Computed values

Calculations on GaGeO₃ (P3̄1m) with HSE (remark: without LO-TO splitting) yield a highest phonon wavenumber at q = 0 (without LO–TO splitting) of 811 1/cm.
Calculations on Pb₃Dy₁₄S₂₄ (C2) with HSE (remark: without LO-TO splitting) yield a highest phonon wavenumber at q = 0 (without LO–TO splitting) of 327 1/cm.
With r²SCANh, we obtain for GaAl2As3 (Cc) (remark: without LO-TO splitting) a highest phonon wavenumber at q = 0 (without LO–TO splitting) of 369 1/cm.
As measured, MgGeO3 (R-3) has a highest zone-centre phonon of 719 cm⁻¹ (powder, 293 K, Raman spectroscopy). With r²SCANh, we obtain for MgGeO3 (R3c) (remark: without LO-TO splitting) a highest phonon wavenumber at q = 0 (without LO–TO splitting) of 775 1/cm.
Measurements on LiV2O5 (orthorhombic layered, Pnma) find a highest zone-centre phonon of 1006 cm⁻¹ (single crystal, 300 K, infrared reflectivity). With r²SCAN+U, we obtain for LiV₂O₅ (Pmn2₁) (remark: without LO-TO splitting) a highest phonon wavenumber at q = 0 (without LO–TO splitting) of 1027 1/cm.
With PBE0, we obtain for Na₃Sr₂TaO₆ (C2/m) (remark: without LO-TO splitting) a highest phonon wavenumber at q = 0 (without LO–TO splitting) of 677 1/cm.
Calculations on Pb₄Hf₃TiO₁₂ (Pm) with HSE (remark: without LO-TO splitting) yield a highest phonon wavenumber at q = 0 (without LO–TO splitting) of 794 1/cm.
Calculations on Zn3MnSe4 (P-43m) with r²SCAN+rVV10 (remark: without LO-TO splitting) yield a highest phonon wavenumber at q = 0 (without LO–TO splitting) of 232 1/cm.